Simulation summary

We ran PBE on CoRuNi₂ in C2/m, No. 12 and found that its mean distance from the Ru site to its 12 nearest neighbours is 2.553 Å.
When SnGeSe₄ in P2₁/c, No. 14 is calculated with r2SCAN (remark: doubtful: it includes the strain energy of another functional's geometry), the energy of formation is -0.11 eV/atom.
When Hf₂ZrS₅Se in P3m1, No. 156 (under biaxial strain of +1.5% in the (0001) plane, other dimensions fixed) is calculated with MACE-MPA-0+D3(BJ) (machine-learned potential), the energy relative to the unstrained cell is 5.206 meV/atom and the mean in-plane stress, positive in tension is 2.402 GPa.
We ran vdW-DF-cx on HfTaTi2Si4 in Pmm2 (remark: doubtful) and found that its volume is 15.5 Å³/atom.
We ran PBE+D3(BJ) on In₃Sb₃Se₄Te₅ in Cm, No. 8 and found that its volume is 28.6 Å³/atom.
When ThSb2 in P4/nmm is calculated with r2SCAN, the energy of formation is -0.93 eV/atom.
When Na₂MnZnF₆ in P4/mmm, No. 123 is calculated with PBE+U, the volume is 14.1 Å³/atom.
We ran LDA on beta-MoSi₂ in P6₂22, No. 180 and found that its elastic constant C44 is 151.4 GPa.
We ran PBE on Cs2TaCl6 in Fm-3m and found that its density is 3.694 g/cm³, its mean distance to the nearest neighbour is 2.719 Å, its lattice constant a is 10.59 Å and its mean distance from the Ta site to its 6 nearest neighbours is 2.425 Å. In experiments on it, a = 10.271 Å (200 K, diffraction).
When IrCo₅ in Cmmm, No. 65 (uniaxial [100] strain of -1%) is calculated with MACE-MPA-0 (machine-learned potential), the energy relative to the unstrained cell is 0.798 meV/atom and the uniaxial stress, positive in tension is -2.148 GPa.
When Heusler MnNi₂Ge in Fm3̄m, No. 225 (under 2.5 GPa pressure) is calculated with LDA, the volume is 11.2 Å³/atom.
When β1-Ni₃Si (under biaxial strain of +1% in the (001) plane) is calculated with PBEsol, the lowest optical phonon at the zone centre (negative if imaginary) is 200.2 cm⁻¹.
When MnP-type PdGe (uniaxial [100] strain of +1%) is calculated with SevenNet-0 (machine-learned potential), the volume is 16.6 Å³/atom. Experimentally, unstrained PdGe (Pnma) has a volume of 15.75 Å³/atom (diffraction).
When Nb2Mo in Fmmm is calculated with PBEsol, the density is 9.354 g/cm³, the mean distance to the nearest neighbour is 2.716 Å, the lattice constant a is 3.208 Å, the lattice constant b is 4.628 Å, the lattice constant c is 13.48 Å and the mean distance from the Nb site to its 8 nearest neighbours is 2.799 Å.
We ran AM05 on multilayer Ti₃C₂ MXene and found that its computed band gap is 0.00 eV.
We ran PBE+D3 on SrPbCuO₃ in Imm2, No. 44 (under 10 GPa pressure) and found that its volume is 14.0 Å³/atom.
We ran PBE on PdNiGe in P6₃/mmc, No. 194 and found that its volume is 14.1 Å³/atom.
We ran rev-vdW-DF2 on NiP₂SiSe₆ in C2, No. 5 and found that its density is 4.695 g/cm³, its mean distance to the nearest neighbour is 2.313 Å, its lattice constant a is 6.260 Å, its lattice constant b is 10.90 Å, its lattice constant c is 6.776 Å and its β of the conventional cell is 107.7 °.
When MoSi₂C₃ in Imm2, No. 44 (uniaxial [100] strain of -1.5%) is calculated with PBE, the density of states within about 0.2 eV of the Fermi level is 0.406 states/eV per atom, the energy relative to the unstrained cell is 2.660 meV/atom and the uniaxial stress, positive in tension is -4.867 GPa.
We ran PBE on Cr₄Co₈Ga₃Al in R3̄m, No. 166 and found that its lattice constant a is 4.042 Å and its lattice constant c is 39.62 Å.
When EuTa2O6 in P4/mmm (-2.4% biaxial strain in the (001) plane, other dimensions held) is calculated with PBE, the mean distance to the nearest neighbour is 2.033 Å, the shortest distance from O to its first shell of neighbours is 1.909 Å and the longest distance from O to its first shell of neighbours is 2.093 Å.
When WMoS2Te2 in P-6m2 (-4.5% uniaxial strain along [1-100], other dimensions held) is calculated with rVV10, the lowest optical phonon at the zone centre (negative if imaginary) is 24.99 cm⁻¹.
We ran PBE on Zr₃NbNi₂ in Fd3̄m, No. 227 and found that its net moment is 0.00 μB/atom.
When SnSSe in P-3m1 (-0.8% biaxial strain in the (0001) plane) is calculated with PBE+D3(BJ), the computed smallest direct gap is 1.155 eV.
When LaScAl₂O₆ in I4̄2m, No. 121 is calculated with PBE, the hole mass (harmonic mean over directions) is 1.022 m_e.
When MnSe in R-3m is calculated with PBE, the highest zone-centre vibration of the computed cell is 169.0 cm⁻¹ and the largest spin moment on one atom is 4.164 μB.
We ran PBE on CdIn₄As₄O in R3m, No. 160 and found that its lowest optical phonon at the zone centre (negative if imaginary) is -35.91 cm⁻¹.
When Cd₄HgS₅ in I4̄m2, No. 119 is calculated with MACE-MPA-0 (machine-learned potential), the energy of formation is -0.54 eV/atom.
When ScCl in R-3m (on the lattice of YCl) is calculated with LDA, the density of states within about 0.2 eV of the Fermi level is 1.702 states/eV per atom and the mean Fermi velocity is 1.047 10⁵ m/s.
When face-centered cubic Au is calculated with PET-MAD-S 1.6 (machine-learned potential), the bulk modulus is 118 GPa. When Au (Fm-3m) is measured, the bulk modulus is 173.2 GPa (300 K).
When NiZnO₂ in Cm, No. 8 is calculated with rigid-ion Morse (force field) (remark: not the ground state), the volume is 11.8 Å³/atom.
When Mg₂ZnO₃ in P3̄m1, No. 164 (uniaxial [11̄00] strain of +0.8%) is calculated with rigid-ion Morse (force field), the energy relative to the unstrained cell is 0.488 meV/atom and the uniaxial stress, positive in tension is 2.084 GPa.